Computed values

Q: What does revPBE give for KAl3(SO4)2(OH)6 (R-3m)?
A: The V/N is 10 Å^3/atom.
In experiments on it, the volume is 9.32 Å³/atom (diffraction).

Task: estimate the PBE0 result for Nd3Ni13B2 (P6/mmm).
Answer: V/N 13 Å^3/atom
In experiments on Nd3Ni13B2 (P6/mmm), the volume is 13.14 Å³/atom (diffraction).

Task: estimate the r²SCAN-L result for Th3P4-type Nd3Te4.
Answer: V/N 31 Å^3/atom
Experimentally, it has a volume of 29.95 Å³/atom (diffraction).

Q: What does revPBE+D3 give for B20 manganese monosilicide (P213)?
A: The V/N is 11 Å^3/atom.
Experimentally, it has a volume of 11.84 Å³/atom (diffraction).

Task: estimate the GGA-PBE result for rock-salt lanthanum nitride.
Answer: V/N 19 Å^3/atom
As measured, it has a volume of 18.50 Å³/atom (diffraction).

Q: What does vdW-DF3-opt2 give for Heusler Pd2ZrAl (Fm-3m)?
A: The V/N is 17 Å^3/atom.

Q: What does optB86b-vdW give for TlSe-type thallium indium ditelluride?
A: The V/N is 33 Å^3/atom.
As measured, TlInTe2 (I4/mcm) has a volume of 32.38 Å³/atom (diffraction).

Q: What does PBE+U give for Sc3CrO6 (R-3)?
A: The V/N is 12 Å^3/atom.